Simulation summary

Formula  Space group  Case  observed  Functional  Theoretical lowest direct band-gap energy E_dir [eV]
MgZnO2  P3m1  -  MgZnO2 (alloy, P63mc): band gap = 4.5 eV (film)  GGA-PBEsol  1.692
monoclinic Zn₂SnGeO₆  C2/m, #12  -  -  HSE06@PBE  3.341
trigonal Ga₃Al₃As₅Sb  P3m1, #156  under biaxial strain of +1% in the (0001) plane  -  HSE  0.625
trigonal cesium hexafluorostannate  P3̄m1, #164  -  -  mBJ  7.858